First-principles data

Experimentally, unstrained PbTiO3 (P4mm) has a volume of 12.66 Å³/atom (90 K, diffraction). According to r²SCAN, tetragonal PbTiO3 [P4mm] (-1.6% uniaxial strain along [110]) has a V/N of 13.2 A^3/atom.
According to MACE-MPA-0 (machine-learned potential), Al2GaInO6 [R3] (-3.6% biaxial strain in the (0001) plane, other dimensions held) has an E_strain of 46.37 meV per atom and an average of the two in-plane principal stresses (tension taken as positive) of -22.59 GPa.
According to GGA-PBE, AgLiNb2O6 [R32] has a harmonic mean of the directional hole effective masses of 1.900 m0.
At the GGA-PBEsol level, CoIr2NiSi4 [Pm] (remark: doubtful: it includes the strain energy of another functional's geometry) shows an enthalpy of formation of -0.64 eV/atom.
At the GGA-PBEsol level, InN2Sc [P-3m1] (remark: doubtful) shows an average high-frequency dielectric constant of 10.14.
At the PW91 level, Ti2GeO3 [P-6m2] shows a DOS within ~0.2 eV of EF of 0.664 states/eV per atom.
At the GGA-PBEsol level, AgCl6Rb2Y [Fm-3m] (on the lattice of Rb2AgSbCl6) shows a harmonic mean of the directional hole effective masses of 0.822 m0.
According to rev-vdW-DF2, SeTeV [P-6m2] (-2.4% biaxial strain in the (0001) plane) has a magnetic moment of 0.30 μB/atom.
At the GGA-PBEsol level, CaPd2 [Fd-3m] (on the lattice of CaAl2) shows a DOS within ~0.2 eV of EF of 0.592 states/eV per atom.
According to WC, MgSiN2 [P-6m2] has a DOS within ~0.2 eV of EF of 0.603 states/eV per atom and an avg. Fermi velocity vF of 2.022 10⁵ m/s.
At the BLYP level, In4SbAs3 [P-43m] shows a V/N of 33.4 A^3/atom.
According to rev-vdW-DF2, 1T-platinum(IV) selenide [P-3m1] (+2% uniaxial strain along [0001], other dimensions held) has a DOS within ~0.2 eV of EF of 0.195 states/eV per atom, an avg. Fermi velocity vF of 3.778 10⁵ m/s, an E_strain of 0.913 meV per atom and a uniaxial normal stress (compression negative) of 0.638 GPa.